Computed values

When In₅P₃As₂ [C2, no. 5] is calculated with DD-PBE0, the calculated largest gap near EF is 0.730 eV and the calculated gap between the highest occupied and lowest unoccupied levels is 0.730 eV. Measurements on In5P3As2 (alloy, F-43m) find a band gap of 0.93 eV (film, 4 K, photoluminescence). When sulfur-site iodine (IS) (site 3 of 3) in CaPS₃ [P2₁/c, no. 14] (1/24 substitution) is calculated with r²SCAN-L, the calculated largest gap near EF is 1.334 eV and the calculated gap between the highest occupied and lowest unoccupied levels is 0.669 eV. We ran r²SCAN+D3(BJ)-ATM on In₃Al₂N₅ [I4̄m2, no. 119] and found that its calculated largest gap near EF is 1.087 eV and its calculated gap between the highest occupied and lowest unoccupied levels is 1.087 eV. Experimentally, Al0.40In0.60N (alloy, P63mc) has an optical gap of 2.3 eV (film, 298 K, apparent gap, high residual carrier concentration, optical transmittance). When phosphorus-site germanium (GeP) in BaHfP₂O₈ [C2/m, no. 12] (1/6 substitution) is calculated with HISS, the calculated largest gap near EF is 4.074 eV, the calculated gap between the highest occupied and lowest unoccupied levels is 3.638 eV, the net spin magnetic moment per cell is 1 μB and the highest spin moment of any atom is 0.809 μB. When calcium nitride chloride [P6₃/mmc, no. 194] is calculated with DD-RSH-CAM, the calculated largest gap near EF is 4.628 eV and the calculated gap between the highest occupied and lowest unoccupied levels is 4.628 eV. We ran DFT-HSE06 on K₃InCl₆ [R3̄, no. 148] and found that its calculated largest gap near EF is 5.276 eV and its calculated gap between the highest occupied and lowest unoccupied levels is 5.276 eV. We ran GW (G0W0 from r²SCAN) on anatase TiO2 [I41/amd] and found that its calculated largest gap near EF is 3.778 eV and its calculated gap between the highest occupied and lowest unoccupied levels is 3.778 eV. When it is measured, the band gap is 3.23 eV (anatase). We ran MS0 on neutral oxygen at an interstitial site (Oᵢ) in Y₂Sc₃GaN₆ [C2/m, no. 12] (36-atom simulation cell) and found that its calculated largest gap near EF is 1.331 eV and its calculated gap between the highest occupied and lowest unoccupied levels is 1.331 eV. When arsenic-site lead (PbAs) (site 1 of 4) in anorpiment (arsenious sulfide) [P1̄, no. 2] (1/16 substitution) is calculated with DFT (LDA), the calculated largest gap near EF is 1.468 eV and the calculated gap between the highest occupied and lowest unoccupied levels is 0.000 eV. In experiments on undoped As2S3 (amorphous), the optical gap is 2.36 eV (298 K, Tauc gap). We ran DFT-HSE06 on Na substituting for Mo in scheelite-type CaMoO4 [I41/a] (1 in 4) and found that its calculated largest gap near EF is 1.956 eV, its calculated gap between the highest occupied and lowest unoccupied levels is 0.286 eV, its net spin magnetic moment per cell is 5 μB and its highest spin moment of any atom is 1.192 μB. In experiments on undoped CaMoO4 (tetragonal scheelite, I41/a), the band gap is 4.5 eV (single crystal, optical absorption). We ran DD-r²SCANH on Sc₂InN₃ [P4/mmm, no. 123] and found that its calculated largest gap near EF is 1.360 eV and its calculated gap between the highest occupied and lowest unoccupied levels is 1.360 eV. We ran r²SCANh on a neutral O vacancy (2-fold site) in Al3PO7 [R3m] (33-atom cell) and found that its calculated largest gap near EF is 6.156 eV and its calculated gap between the highest occupied and lowest unoccupied levels is 6.156 eV.